Calculated properties

In the lab, CoFe2Ge (F-43m) shows a saturation moment per atom of 1.25 μB (polycrystal, 5 K, SQUID magnetometry at 5 T). According to DFT-r2SCAN, inverse Heusler CoFe2Ge has a net magnetization of 1.48 μB per atom.

At the DFT-r2SCAN level, Ni2PtCoN in P4/mmm (remark: not the ground state; doubtful: the cell isn't fully relaxed) shows a net magnetization of 0.03 μB per atom.

At the DFT (LDA) level, VPb2O4 in I4/mmm shows a net magnetization of 0.12 μB per atom.

At the DFT-HSE06 level, IrBa in R-3m (remark: doubtful) shows a net magnetization of 0.45 μB per atom.

At the DFT-PBEsol level, Fe5Hf in F-43m (under uniaxial strain of +1.2% in the [110] direction) shows a net magnetization of 1.68 μB per atom.

At the DFT-PBEsol level, PdCo4Ni in P2/m shows a net magnetization of 1.27 μB per atom.

At the revTPSS level, VTiBr6 in P-31m (in the unit cell of HfVBr6) shows a net magnetization of 0.00 μB per atom.

According to HISS, TiAg in Pmma has a net magnetization of 0.85 μB per atom.

According to DFT-r2SCAN, Ag2Ti3In in P4/mmm (remark: doubtful) has a net magnetization of 0.56 μB per atom.

According to DFT-HSE06, Sn2Mn2SrBaSb2 in Amm2 has a net magnetization of 1.12 μB per atom.

According to r2SCAN+rVV10, V2CO in P4/mmm (remark: not the ground state; doubtful) has a net magnetization of 0.31 μB per atom.

At the DFT-r2SCAN level, GdKTe2 in R-3m (under uniaxial strain of +1.6% in the [0001] direction) shows a net magnetization of 1.75 μB per atom.

According to DFT (LDA), Ni8Sn in I4/mmm has a net magnetization of 0.24 μB per atom.

According to rVV10, MoS2 (molybdenum disulphide) in R-3m (in the unit cell of HfS2) (remark: doubtful) has a net magnetization of 0.65 μB per atom.

At the PBEsol+U+SOC level, InPd2Gd in Fm-3m (+2% biaxial strain in (001), no Poisson relaxation) shows a net magnetization of 1.80 μB per atom.

At the DFT-PBEsol level, AlNiAs in F-43m (in the unit cell of NiAlP) shows a net magnetization of 0.00 μB per atom.